Computed values

At the LAK level, B3 AlAs ((001) plane strained biaxially by -1%) shows a theoretical lowest direct bandgap of 2.940 eV. When unstrained AlAs (F-43m) is measured, the smallest direct gap is 3.13 eV (Γ point).

According to rev-vdW-DF2, Hf2Zr3S7Se3 (P3m1, trigonal) ((0001) plane strained biaxially by +3%) has a theoretical lowest direct bandgap of 0.940 eV.

According to DFT-HSE06, ScTaO4 (P21, monoclinic) (lattice parameters set to YTaO4 values) has a theoretical lowest direct bandgap of 4.904 eV.

According to HSEsol, a nanosheet of Ge2SeS has a theoretical lowest direct bandgap of 1.517 eV.

At the DFT-r2SCAN level, LuAgSe2 (P212121, orthorhombic) (uniaxial strain ∥ [100]: +2.4%, transverse dimensions constant) shows a theoretical lowest direct bandgap of 1.647 eV.

According to MS2, Zr2SSeTe2 (P3m1, trigonal) (remark: doubtful: the gap is so narrow that the bands may be crossed or inverted) has a theoretical lowest direct bandgap of 0.505 eV.

According to DFT-PBEsol, cubic perovskite CsCdF3 (Pm-3m) has a theoretical lowest direct bandgap of 4.336 eV.

According to PBE+D3(BJ), In2SeS (P63mc, hexagonal) has a theoretical lowest direct bandgap of 0.574 eV.

According to PBE+D3, elpasolite (K2NaAlF6) has a theoretical lowest direct bandgap of 6.937 eV.

According to GW (G0W0 from PBE), SnO2 (Fd-3m, cubic) has a theoretical lowest direct bandgap of 3.340 eV. When SnO2 (rutile, P42/mnm) is measured, the band gap is 3.8 eV (powder, UV-vis-NIR diffuse reflectance).

At the DFT-PBE level, Al4N3P (Pm, monoclinic) ((001) plane strained biaxially by +1.5%) shows a theoretical lowest direct bandgap of 0.567 eV.

At the GW (G0W0 from PBEsol) level, TiO2 (anatase) ((001) plane strained biaxially by +1.2%) shows a theoretical lowest direct bandgap of 3.871 eV. Experiment gives unstrained TiO2 (anatase, I41/amd) a smallest direct gap of 3.5 eV.

According to DFT-PBE, In3Al3P4As2 (Cm, monoclinic) has a theoretical lowest direct bandgap of 1.176 eV.

At the HSE06@PBE level, MgCd2SeTe2 (Cm) (-1.5% uniaxial strain along [010]) shows a theoretical lowest direct bandgap of 1.783 eV.

According to DFT-PBEsol, wurtzite CdS (P63mc, hexagonal) has a theoretical lowest direct bandgap of 1.270 eV. In experiments on it, the band gap is 2.5 eV.

At the MS2 level, Al5GaN6 (P31m) shows a theoretical lowest direct bandgap of 4.085 eV.

According to PBE0@PBE, C5SnN8 (I-4, tetragonal) (at 9 gigapascals) has a theoretical lowest direct bandgap of 3.065 eV.

At the DFT-PBEsol level, GeSi7C8 (P3m1, trigonal) shows a theoretical lowest direct bandgap of 3.213 eV.

At the DFT-PBE level, CdZn4Te5 (I-4m2, tetragonal) (+1.5% biaxial (001) strain at constant perpendicular cell length) shows a theoretical lowest direct bandgap of 0.797 eV.

At the GW (G0W0 from PBE) level, SiGe (Pmna) (+4.5% shear strain between [100] and [010]) shows a theoretical lowest direct bandgap of 0.869 eV.

At the DFT-PBE level, Sr2SBr2 (Ibam) shows a theoretical lowest direct bandgap of 3.109 eV.

At the r2SCANh level, ScGaN2 (R-3m, rhombohedral) shows a theoretical lowest direct bandgap of 3.892 eV.

According to DFT-r2SCAN, YScTa2O8 (Cm) has a theoretical lowest direct bandgap of 4.417 eV.

At the HSE06@PBE level, NaBiPb2O6 (P4mm, tetragonal) shows a theoretical lowest direct bandgap of 2.086 eV.

At the PBE+D4 level, beta-InGaO3 ([010] axis strained uniaxially by -0.5%) shows a theoretical lowest direct bandgap of 1.513 eV. When unstrained InGaO3 (β-Ga2O3 type, C2/m) is measured, the band gap is 3.3 eV (approximate).

According to PBE+D3, a nanosheet of Bi3AsSeSTe4 has a theoretical lowest direct bandgap of 1.034 eV.

At the DFT-HSE06 level, ZnSiN2 (P3m1, trigonal) shows a theoretical lowest direct bandgap of 1.844 eV.

According to PBE+D3, thortveitite-type In2Ge2O7 (+3.6% biaxial (010) strain at constant perpendicular cell length) has a theoretical lowest direct bandgap of 1.100 eV. Experimentally, unstrained In2Ge2O7 (C2/m) has a band gap of 4.43 eV.

According to HSE06@PBE, beta-MgCl2 ((0001) plane strained biaxially by +1.5%) has a theoretical lowest direct bandgap of 6.712 eV. In the lab, unstrained MgCl2 (R-3m) shows a band gap of 9.2 eV.

At the GW (G0W0 from LDA) level, zinc-blende CdTe (F-43m) (+2.4% biaxial strain in the (001) plane) shows a theoretical lowest direct bandgap of 0.977 eV. When unstrained CdTe (β, F-43m) is measured, the band gap is 1.44 eV (300 K).

According to DFT-PBE, wurtzite LiCl ([0001] axis strained uniaxially by +1.6%) has a theoretical lowest direct bandgap of 5.976 eV. When unstrained LiCl (Fm-3m) is measured, the optical gap is 8.6 eV (lowest absorption peak).

According to DFT-PBEsol, HgAlGaS4 (P2, monoclinic) (sheared by +4.5% between the [010] and [100] axes) has a theoretical lowest direct bandgap of 1.782 eV.